Computed values

Within DFT (PBEsol), ZrInZn2 [I-4m2] is found to have a C13 of 73.61 GPa, a C33 of 118.2 GPa, a C44 of 18.01 GPa, an unscreened plasma energy averaged over polarisation directions of 5.354 eV, an intraband plasma frequency ωp (E ∥ ab) of 5.083 eV and a c-axis Drude plasma frequency of 5.857 eV.
MnIr2 [Cmmm] (+3.6% uniaxial strain along [010]) was studied in DFT (r2SCAN), where its DOS near EF (about ±0.2 eV) equals 0.939 states/eV per atom, its spin polarisation of the electronic states near the Fermi level equals 53.12 % and its largest atomic spin magnetic moment equals 3.528 Bohr magnetons.
NiAs-type barium oxide [P6_3/mmc, hexagonal] was studied in hybrid DFT (HSE06), where its calculated minimum direct band gap equals 3.869 eV. As measured, BaO (NaCl type, Fm-3m) has a smallest direct gap of 3.98 eV (single crystal, 2 K, direct gap at X point).
Within PET-MAD-S 1.6 (machine-learned potential), KInO2 [P-3m1] is found to have a lowest q = 0 optical phonon frequency ν_opt (minus sign if imaginary) of 81.51 cm-1, a directionally averaged lattice thermal conductivity κL at 300 K of 9.934 W/m·K, a phonon thermal conductivity perpendicular to the c-axis at 300 K of 11.76 W/m·K, a lattice thermal conductivity κL along c at 300 K of 6.285 W/m·K and a Tr(κL)/3 at 300 K with zero isotopic mass variance of 9.975 W/m·K.
Within hybrid DFT (HSE06), HfZrLi2 [P4mm] is found to have a cell volume per atom of 21.7 Å3/atom.
Zn5MgS6 (zinc magnesium sulfide) [C2/m, monoclinic] was studied in DFT (PBEsol) (remark: doubtful), where its hole effective mass (harmonic mean over directions) equals 0.505 mₑ.
Ga3AlSbAs3 [Pmm2, orthorhombic] was studied in revM06, where its calculated minimum direct band gap equals 2.417 eV.
Within rMS-RPBEl, intermetallic PtAu2Cu4 [I4/mmm, tetragonal] is found to have a DOS near EF (about ±0.2 eV) of 0.333 states/eV per atom.
NaVOBr3Cl [P1, triclinic] was studied in r²SCAN+rVV10 (remark: doubtful: two programs disagree under rVV10), where its length of lattice vector a equals 3.830 Å and its c equals 6.926 Å.
Within DFT (r2SCAN), LaPbO2Br [I4mm, tetragonal] is found to have a cell volume per atom of 22.3 Å3/atom.
Within DFT (PBEsol), monoclinic hafnium molybdate [C2/c, monoclinic] (+1% biaxial strain in the (001) plane) is found to have a lowest q = 0 optical phonon frequency ν_opt (minus sign if imaginary) of 66.12 cm-1, an ε∞ (isotropic average) of 4.821 and an isotropically averaged refractive index n(λ → ∞) of 2.196.
MgRhSb (magnesium rhodium antimonide) [F-43m, cubic] was studied in DFT (r2SCAN) (remark: without LO-TO splitting), where its highest-frequency Γ mode without LO–TO splitting equals 245 cm-1.
SrAl2O4 [Pnma] (on the lattice of CaAl2O4) was studied in DD-r²SCANH, where its calculated minimum direct band gap equals 7.958 eV. In experiments on unstrained SrAl2O4 (P21), the band gap is 6.5 eV.
InAlAsSb [P2221] was studied in hybrid DFT (HSE06) (remark: without LO-TO splitting), where its highest-frequency Γ mode without LO–TO splitting equals 333 cm-1.
K2CdSiS3Te [Cm] (on the lattice of Ag2CdSiS3Te) was studied in hybrid DFT (HSE06) (remark: without LO-TO splitting), where its highest-frequency Γ mode without LO–TO splitting equals 590 cm-1.
Within vdW-DF2, intermetallic HfPtPd2 [P4/mmm, tetragonal] is found to have an enthalpy of formation of -0.87 eV/atom.